First-principles data

Crystal; Space group; System; Functional; Remark; Result; experimental value
Ge5SiN8; F-43m; +1% axial strain in the [001] direction; DFT (LDA); -; hole mass (harmonic mean over directions) 0.713 m_e; -
PX-phase PbTiO3; -; under biaxial strain of -3% in the (001) plane; PET-OMat-S (machine-learned potential); -; "energy relative to the unstrained cell 7.036 meV/atom; mean in-plane stress, positive in tension -2.546 GPa"; -
ZnBi2PbO6; R3; -; DFT-PBE; -; formation energy -1.07 eV/atom; -
PbHfCSn; P3m1; -; rev-vdW-DF2; -; "density 9.472 g/cm³; mean distance to the nearest neighbour 2.432 Å; lattice constant a 3.469 Å; lattice constant c 26.06 Å; mean distance from the Hf site to its first shell of neighbours 2.120 Å"; -
A15 Mo3Ir; -; under biaxial strain of +1.2% in the (001) plane; DFT-PBEsol; -; volume 15.3 Å³/atom; -
Ni2MnIn; Fm-3m; -; WC; -; "density of states within about 0.2 eV of the Fermi level 0.665 states/eV per atom; mean Fermi velocity 4.656 10⁵ m/s; spin polarisation near the Fermi level -34.45 %; largest spin moment on one atom 3.471 μB"; ordered moment 3.7 μB (for Mn, 15 K, XMCD)
Sr2GdReO6; Fm-3m; -; PBE+U; -; volume 14.9 Å³/atom; -
GaSbAs2; R3m; -; DFT-PBE; doubtful: it includes the strain energy of another functional's geometry; formation energy 0.06 eV/atom; -
Pb2HfTiO6; P4mm; -; DFT-PBEsol; -; theoretical band gap 2.44 eV; -
thortveitite-type Mg2As2O7; C2/m; -; GW (G0W0 from PBE); -; theoretical band gap 5.88 eV; -
Tl2As2SnS6; P-3; under biaxial strain of -1.2% in the (0001) plane; GLLB-SC; -; theoretical smallest direct gap 2.251 eV; unstrained Tl2As2SnS6 (P-3): band gap 1.68 eV (powder, diffuse reflectance)
WTe2; -; two-dimensional (2D) nanosheet, uniaxially strained in-plane by +4%, normal to a shortest lattice vector, remaining dimensions unchanged; MS2; -; density of states within about 0.2 eV of the Fermi level 0.190 states/eV per atom; -
α-quartz GeO2; P3121; -; DFT-PBE; -; formation energy -1.48 eV/atom; formation enthalpy -131.7 kcal/mol (quartz type)
Ba2SrTi3O9; Cmmm; at 10 GPa; PW91; -; mean electron effective mass 0.55 m_e; -
HfSSe; P3m1; P3m1-type order, 50% pairs of dissimilar atoms; PBE+D3(BJ); -; volume 22.9 Å³/atom; -
Ga4AsBi3; Amm2; -; DFT-PBE; without LO-TO splitting; highest zone-center phonon frequency 202 cm-1; -
Zr2NbVSi4; Pmmm; -; PET-OMAD-S (machine-learned potential); -; lowest optical phonon at the zone centre (negative if imaginary) -114.5 cm⁻¹; -
LaPtBi; F-43m; lattice fixed to that of LuPtBi; DFT-PBE; -; lowest optical phonon at the zone centre (negative if imaginary) 121.0 cm⁻¹; -
rock-salt CoO; Fm-3m; on the lattice of FeO; DFT (LDA); -; net magnetic moment 1.49 μB/atom; -
Sn3Ge4SeTe6; Cm; under biaxial strain of -3% in the (001) plane; PET-MAD-S 1.6 (machine-learned potential); -; volume 28.8 Å³/atom; -
PbO; -; two-dimensional (2D) nanosheet, uniaxial strain of +2% parallel to the shortest primitive vector; rev-vdW-DF2; "doubtful: the result may have an error that comes from the set-up or the analysis; without LO-TO splitting"; highest zone-center phonon frequency 482 cm-1; -
CdSnSb2; I-42d; under biaxial strain of +0.75% in the (001) plane; PET-MAD-S 1.6 (machine-learned potential); -; volume 35.1 Å³/atom; -
W4Mo; Fmmm; under biaxial strain of -1% in the (100) plane; PET-MAD-S 1.6 (machine-learned potential); -; "energy relative to the unstrained cell 4.304 meV/atom; mean in-plane stress, positive in tension -4.425 GPa"; -
AgAlS2; P3m1; -; WC; -; theoretical band gap 1.76 eV; AgAlS2 (chalcopyrite, I-42d): band gap 3.13 eV